Calculated properties

With PBE, we obtain for ZrVIr6 in P4/mmm a net spin moment of 0.00 μB per atom. With r2SCAN, we obtain for Fe3Al2Cr3O12 in R3 a shear modulus of 113 GPa and a tensile modulus of 291 GPa. Calculations on ScMg2Si2 in P4/mbm with PBE yield a formation energy from the elements of -0.20 eV per atom. Calculations on K2NiBr6 in P4/mnc with HSE06 yield a calculated E_g^dir of 0.98 eV. Calculations on Rb6K2Pd3Sb8 in C2/m with r²SCAN+rVV10 yield a volumetric mass density of 4.67 g/cm³, a formation energy with respect to competing phases of 31 meV per atom, a cohesive energy per atom of 2.78 eV per atom and a DOS at the Fermi level of 0.11 per eV per atom. With r²SCAN+rVV10, we obtain for KZn4P3 in P4/mmm a formation energy from the elements of -0.39 eV per atom. With r2SCAN, we obtain for SrMn2N2 in I4/mmm a maximum magnetic moment on an individual atom of 3.21 Bohr magnetons, a net magnetization of 0.00 T and a magnetic energy difference ΔE = E_other − E_FM (lowest-energy other order) of -591.6 meV per magnetic atom. Calculations on Li2Zn2W3O12 in P1 with r2SCAN yield an average volume per atom of 14.4 Å³ per atom. With PBE, we obtain for Li2(N3)Br in P-4m2 an average volume per atom of 18.5 Å³ per atom. Calculations on CsLuHf2O6 in Cmcm with HSE06 yield a calculated E_g^dir of 6.23 eV. With r²SCAN+rVV10, we obtain for Cs2RhO3 in Immm a volumetric mass density of 5.50 g/cm³, a cohesive energy per atom of 3.87 eV per atom and a DOS at the Fermi level of 0.273 per eV per atom. Calculations on GeBrCl in Pmn2_1 with rev-vdW-DF2 yield a volumetric mass density of 3.70 g/cm³ and a formation energy with respect to competing phases of 32 meV per atom. With r2SCAN, we obtain for RbNiCrF6 in F-43m a formation energy from the elements of -2.80 eV per atom. Calculations on K2PdF4 (potassium tetrafluoropalladate(II)) in I4/mmm with HSE06 yield a calculated bandgap energy of 4.48 eV. Calculations on BaAl2Si2 in P4/nmm with r2SCAN yield a volumetric mass density of 3.73 g/cm³, a formation energy with respect to competing phases of 115 meV per atom, a cohesive energy per atom of 3.97 eV per atom and a DOS at the Fermi level of 0.35 per eV per atom. Calculations on Mg2TiO4 (dimagnesium titanate) in R-3 with r2SCAN yield a net spin moment of 0.00 μB per atom. With r2SCAN, we obtain for MgRh2Pb in Fm-3m an average volume per atom of 16.4 Å³ per atom. With r²SCAN+rVV10, we obtain for CaIn2Sb2 in P6_3/mmc an average volume per atom of 31.7 Å³ per atom. Calculations on HfF4 (hafnium fluoride) in Pnma with r2SCAN yield an average volume per atom of 12.4 Å³ per atom. In the lab, HfF4 (C2/c) shows a volume of 11.89 Å³/atom (diffraction). With r2SCAN, we obtain for LaNi2B2C (lanthanum nickel borocarbide) in I4/mmm an average volume per atom of 11.6 Å³ per atom. With r²SCAN+rVV10, we obtain for LiMnTe2 in P3m1 a formation energy from the elements of -0.54 eV per atom. With r2SCAN, we obtain for VAu3 in Pm-3m an average volume per atom of 17.1 Å³ per atom. With r2SCAN, we obtain for tetragonal CaTiO3 in I4/mcm a volumetric mass density of 4.04 g/cm³, a formation energy with respect to competing phases of 18 meV per atom and a cohesive energy per atom of 6.48 eV per atom. Experimentally, CaTiO3 (perovskite, Pnma) has a density of 4.01 g/cm³ (from specific gravity). Calculations on Y4UIr in P4/mcc with PBE yield a maximum magnetic moment on an individual atom of 2.66 Bohr magnetons, a net magnetization of 0.00 T, an abs(P(E_F)) of 0.0 % and a magnetic energy difference ΔE = E_other − E_FM (lowest-energy other order) of -12 meV per magnetic atom.